Zn$_9$Be$_2$Mn$_2$As$_2$Te$_{10}$ [P$\bar{4}$m2], transition: Curie by HSE06 fit to orders, Monte Carlo → Curie temperature T$_C$ from exchange parameters fitted to HSE06 energies of magnetic configurations 275 K
inverse spinel nickel manganite [P4$_1$22], transition: Curie by HSE06 fit to orders, Monte Carlo → Curie temperature T$_C$ from exchange parameters fitted to HSE06 energies of magnetic configurations 136 K; vs measured: NiMn2O4 (Fd-3m): Curie temperature 164 K (cation distribution parameter y = 0.74)
Gd$_2$Cr$_2$O$_7$ [I4$_1$/a], couplings: orders-hse06, transition: Curie, tesla: 5 by HSE06 fit to orders, Monte Carlo → Curie temperature T$_C$ from exchange parameters fitted to HSE06 energies of magnetic configurations 89 K
NaFeCr$_4$S$_8$ [F$\bar{4}$3m], transition: Curie by HSE06 fit to orders, Monte Carlo → Curie temperature T$_C$ from exchange parameters fitted to HSE06 energies of magnetic configurations 229 K
CrV3O8 [P-1], transition: Curie by HSE06 fit to orders, Monte Carlo → Curie temperature T$_C$ from exchange parameters fitted to HSE06 energies of magnetic configurations 62 K
spinel zinc thiochromite [Fd$\bar{3}$m] by HSE06 fit to orders, Monte Carlo → Curie temperature T$_C$ from exchange parameters fitted to HSE06 energies of magnetic configurations 49 K
ZnFe$_2$S$_4$ [Pc], transition: Curie by HSE06 fit to orders, Monte Carlo → Curie temperature T$_C$ from exchange parameters fitted to HSE06 energies of magnetic configurations 897 K
CrMoF$_6$ [R$\bar{3}$], transition: Curie by HSE06 fit to orders, Monte Carlo → Curie temperature T$_C$ from exchange parameters fitted to HSE06 energies of magnetic configurations 35 K
NaMnCrO$_4$ [Imma] by HSE06 fit to orders, Monte Carlo → Curie temperature T$_C$ from exchange parameters fitted to HSE06 energies of magnetic configurations 36 K
Co5O4(AsO4) [F-43m], transition: Curie by HSE06 fit to orders, Monte Carlo → Curie temperature T$_C$ from exchange parameters fitted to HSE06 energies of magnetic configurations 359 K
CdFe$_2$Te$_4$ [Pc], transition: Curie by HSE06 fit to orders, Monte Carlo → Curie temperature T$_C$ from exchange parameters fitted to HSE06 energies of magnetic configurations 708 K
pyrochlore Y$_2$V$_2$O$_7$ by HSE06 fit to orders, Monte Carlo → Curie temperature T$_C$ from exchange parameters fitted to HSE06 energies of magnetic configurations 36 K; vs measured: Curie temperature 68 K (on a bulk sample)
CrTiO$_4$ [Cc], transition: Curie by HSE06 fit to orders, Monte Carlo → Curie temperature T$_C$ from exchange parameters fitted to HSE06 energies of magnetic configurations 99 K
Cu$_3$ZnFe$_8$O$_{16}$ [P$\bar{4}$m2], transition: Curie by HSE06 fit to orders, Monte Carlo → Curie temperature T$_C$ from exchange parameters fitted to HSE06 energies of magnetic configurations 104 K
Fe2ScVO6 [R3], transition: Curie by HSE06 fit to orders, Monte Carlo → Curie temperature T$_C$ from exchange parameters fitted to HSE06 energies of magnetic configurations 333 K
SrBiMnFeO$_6$ [R3] by HSE06 fit to orders, Monte Carlo → Curie temperature T$_C$ from exchange parameters fitted to HSE06 energies of magnetic configurations 141 K
calcite-type vanadium borate by HSE06 fit to orders, Monte Carlo → Curie temperature T$_C$ from exchange parameters fitted to HSE06 energies of magnetic configurations 27 K; vs measured: Curie temperature 32.5 K (calcite type)